First-principles data

r2SCAN predicts that cubic O3RuSr (Pm-3m) has a net magnetic moment of 0.42 μB per atom. Experimentally, O3RuSr (Pnma) has a saturation moment per atom of 0.32 μB.
PBEsol predicts that MgAgSb (F-43m) (+2.4% biaxial strain in the (001) plane, other dimensions held) (remark: without LO-TO splitting) has a highest zone-center phonon frequency of 167 cm⁻¹.
PBEsol gives Y3Sc3FeSb2 (Amm2) (+2% uniaxial strain along [010]) a theoretical band gap of 0.00 eV.
PBEsol predicts that Ba2ZrTiO6 (Amm2) (+3% biaxial strain in the (001) plane) has a longest distance from Ba to its first shell of neighbours of 3.023 Å and a strain normal to the (001) plane of -1.867 %.
SevenNet-l3i5 (machine-learned potential) gives cubic BaMoO3 (Pm-3m) (on the lattice of BaPbO3) an elastic constant C11 of 84.40 GPa, an elastic constant C12 of 116.6 GPa and an elastic constant C44 of 44.22 GPa.
PBEsol+D3 gives monoclinic Al3As2In3P4 (Cm) (-0.8% biaxial strain in the (010) plane) a theoretical smallest direct gap of 1.460 eV.
PBE+U predicts that monoclinic FeNb2O8Y (P2/c) has a net magnetic moment of 0.00 μB per atom.
PET-OMAD-S (machine-learned potential) gives orthorhombic O4TiW (Cmmm) (+4.5% uniaxial strain along [100], other dimensions held) an energy relative to the unstrained cell of 36.14 meV/atom and a uniaxial stress, positive in tension of 22.82 GPa.
PET-OMat-S (machine-learned potential) gives tetragonal PbScY (I4/mmm) (on the lattice of YScGe) a lowest optical phonon at the zone centre (negative if imaginary) of 67.98 cm⁻¹.
PBE gives rock-salt SeSn (+2.4% biaxial strain in the (110) plane, other dimensions held) an energy relative to the unstrained cell of 10.76 meV/atom and a mean in-plane stress, positive in tension of 2.472 GPa.
MACE-MPA-0 (machine-learned potential) gives Fe2PtMn9 (P4/mmm) (remark: without LO-TO splitting) a highest zone-center phonon frequency of 221 cm⁻¹.
HSE06@PBE gives a sheet of Hf2ZrS2Se4 (+1% biaxial strain in its plane) a theoretical smallest direct gap of 1.778 eV.
PBE predicts that tetragonal B2CrRh5Sc2 (P4/mbm) has a largest spin moment on one atom of 2.620 μB.
PBEsol predicts that monoclinic ordered YSc0.5Al0.5N2 (Cm) (remark: without LO-TO splitting) has a highest zone-center phonon frequency of 620 cm⁻¹.
PBE predicts that monoclinic CNNbTa (Cm) (at 3 GPa) has a lattice constant a of 7.720 Å, a lattice constant b of 2.995 Å, a lattice constant c of 5.186 Å, a density of 11.19 g/cm³, a mean distance to the nearest neighbour of 2.226 Å and a shortest distance from Nb to its first shell of neighbours of 2.228 Å.
PET-OMat-S (machine-learned potential) gives orthorhombic HfO4Sn (P21212) a volume of 12.4 Å³ per atom.
PBE predicts that cubic Mg6MnO8 (Fm-3m) has a formation energy of -2.54 eV per atom.
MS2 gives TiV3O8 (C2/m) a density of states within about 0.4 eV of the Fermi level of 0.234 states/eV per atom, a spin polarisation near the Fermi level of 98.67 % and a largest spin moment on one atom of 0.994 μB.
GFN1-xTB (tight binding) gives 3R-S2W (remark: doubtful: it relaxed to a cell whose proportions differ from the given one's by over 8%) a volume of 16.9 Å³ per atom. Experimentally, it has a volume of 17.74 Å³/atom (diffraction).
MACE-MPA-0 (machine-learned potential) predicts that NaCl-type SSn has a volume of 25.1 Å³ per atom. Experiment gives it a volume of 24.39 Å³/atom (diffraction).
PBE gives spinel N4Sn3 (Fd-3m) an energy relative to the I-43d structure of -122.2 meV/atom.
PET-OMAD-S (machine-learned potential) predicts that trigonal ordered Ga0.5Al0.5N (P3m1) has a volume of 10.9 Å³ per atom.
PBE predicts that In5Ga2P4As3 (R3m) (+3% biaxial strain in the (11-20) plane) has a volume of 27.3 Å³ per atom.
PBEsol gives monoclinic Si2TaTi (Pm) (at 5 GPa) a density of states within about 0.4 eV of the Fermi level of 0.529 states/eV per atom.